First-principles data

Task: estimate the PBE+D3(BJ) result for Sb substituting for S in NbSeSBr2 (space group C2/m) (1 in 6).
Answer: cell spin magnetic moment 0.999 μB and largest atomic spin magnetic moment 0.315 μB

Task: estimate the DFT-r2SCAN result for P substituting for S (site 2 of 5) in a sheet of Hf2Zr3S10 (1 in 20).
Answer: WF 6.55 eV

Task: estimate the rev-vdW-DF2 result for a sheet of SnGeSeTe (space group P21/m) (1 layer) (remark: doubtful).
Answer: IP 4.35 eV

Task: estimate the PBE+rVV10L result for the (110) surface of InAlN2 (space group I-42d) (10.0 Å film).
Answer: EA 4.36 eV

In the lab, AlAs (F-43m) shows a volume of 22.67 Å³/atom (diffraction).
Q: What does PBE+D3 give for wurtzite AlAs (space group P63mc)?
A: The mean atomic volume is 23.5 Å³ per atom.

Task: estimate the DFT (LDA) result for a (001) film of MgO (about 8 Å thick).
Answer: EA 1.80 eV

Task: estimate the DFT-PBEsol result for a PdPtGeSi(100) slab (space group Pmn21) (3.6 Å film).
Answer: density of states within about 0.2 eV of the Fermi energy 0.569 states/eV per atom

Task: estimate the DFT-PBEsol result for a neutral Al vacancy defect (site 3 of 7) in Al7P6As (space group Cm) (42-atom cell).
Answer: mean radial displacement of the defect's first coordination shell (positive outward) -0.162 Å and largest atomic shift in the host crystal 0.213 Å

Task: estimate the DFT (LDA) result for a SnZnHf4(010) slab (space group C2/m) (5.4 Å film).
Answer: density of states within about 0.2 eV of the Fermi energy 1.115 states/eV per atom

Task: estimate the DFT-PBEsol result for SrBa3Si4N8 (space group Cm).
Answer: volumetric mass density 5.074 g/cm^3, mean nearest-neighbour (NN) spacing 1.987 Å, a 11.30 Å, lattice parameter b 5.589 Å, c-axis length 7.506 Å and cell angle beta (conventional cell) 90.84 °

Q: What does DFT-PBEsol give for NbTiHfN3 (space group Imm2)?
A: The mean atomic volume is 10.5 Å³ per atom.

Experimentally, bulk MoTe2 (P63/mmc) has a smallest direct gap of 1.03 eV (room-temperature photoluminescence).
Q: What does rev-vdW-DF2 give for a two-dimensional (2D) nanosheet of 2H-molybdenum(IV) telluride (space group P63/mmc) (1 layer)?
A: The theoretical lowest direct band-gap energy E_dir is 1.120 eV.

Task: estimate the AM05 result for δ-AuSn (space group P63/mmc).
Answer: density of states within about 0.4 eV of the Fermi energy 0.337 states/eV per atom

Task: estimate the DFT-PBEsol result for an AlIn4Sb5(100) slab (space group Imm2) (6.9 Å film).
Answer: E_surf 0.50 J/m^2

Task: estimate the DFT-PBE result for the neutral F interstitial in alpha-cristobalite germanium oxide (24-atom cell).
Answer: cell spin magnetic moment 1 μB and largest atomic spin magnetic moment 0.373 μB

Experiment gives bulk SiC (2H, P63mc) a band gap of 3.2 eV.
Q: What does HSE06@PBE give for a 2H-carborundum(10-10) slab (10.7 Å film, hydrogen-capped)?
A: The theoretical band gap is 3.75 eV.

Task: estimate the HSE06@PBE result for a LuLi2Cl5(100) slab (space group I4/m) (12.1 Å film).
Answer: IP 8.29 eV

Task: estimate the DFT-r2SCAN result for S replacing N (next to 2 Mg and 3 Ti) in TiMgN2 (space group Pnma) (1 in 16) (remark: doubtful).
Answer: cell spin magnetic moment 0.270 μB and largest atomic spin magnetic moment 0.056 μB

As measured, LiAlO2 (P41212) has a formation enthalpy of -1188.7 kJ/mol, or -3.0799 eV/atom (γ, 298.15 K, solution calorimetry).
Q: What does DFT-PBE give for lithium metaaluminate (LiAlO2) (space group P41212)?
A: The heat of formation is -2.76 eV/atom.

Q: What does HSE06@PBE give for the (100) surface of In2Al3P5 (space group Imm2) (4.0 Å film)?
A: The theoretical band gap is 2.81 eV.

Task: estimate the DFT-PBEsol result for Sr2Zr7O16 (space group R-3).
Answer: a 6.389 Å and c-axis length 26.72 Å

Q: What does DFT-PBEsol give for Si replacing Al (next to 10 Al and 3 Co) in Al5Co2 (space group P63/mmc) (1 in 20)?
A: The substitution energy E_sub is 0.27 eV.

Task: estimate the PBE+D3(BJ) result for a two-dimensional (2D) nanosheet of W2SSe3 (space group Pmn21) (1 layer).
Answer: cleaving energy 0.57 J/m^2

Task: estimate the EAM (force field) result for a neutral Au interstitial in gold (Au) (27-atom cell, from the pure elements).
Answer: defect formation enthalpy ΔH_f 4.07 eV

Task: estimate the DFT-PBEsol result for Ga4Al2SbPAs4 (space group C2).
Answer: mixing energy relative to Ga2AlPAs2 and Ga2AlSbAs2 in the C2 structure 3.950 meV per atom and hole effective mass (harmonic mean over directions) 0.125 m0

Task: estimate the DFT-PBEsol result for GeSi2N4 (space group Pm).
Answer: theoretical maximum gap around the Fermi energy 3.635 eV and theoretical HOMO-LUMO energy gap ΔE_HL 3.635 eV

Q: What does DFT-PBEsol give for a neutral As vacancy defect (site 2 of 2) in Hg3Cu6As4S12 (space group R3) (25-atom cell, from the pure elements)?
A: The defect formation enthalpy ΔH_f is 1.55 eV.

Task: estimate the DFT-PBE result for a neutral Ga vacancy defect in AlGaN2 (space group P3m1) (36-atom cell, from the pure elements) (remark: doubtful: it includes the strain energy of another functional's geometry).
Answer: defect formation enthalpy ΔH_f 7.54 eV

Task: estimate the DFT-r2SCAN result for the (010) surface of Ta2VC3 (space group Immm) (6.5 Å film).
Answer: theoretical band gap 0.00 eV

Q: What does DFT-PBE give for SnSiGeC (space group Imm2)?
A: The heat of formation is 0.39 eV/atom.

Q: What does DFT-PBE give for a Sc2YN3(010) slab (space group C2/m) (9.9 Å film)?
A: The EA is 2.28 eV.

Q: What does DFT-PBE give for pyrite-type palladium disulfide (remark: doubtful: the average over energy may be far from the value at the Fermi level itself, and can even change the other way)?
A: The density of states within about 0.4 eV of the Fermi energy is 0.568 states/eV per atom.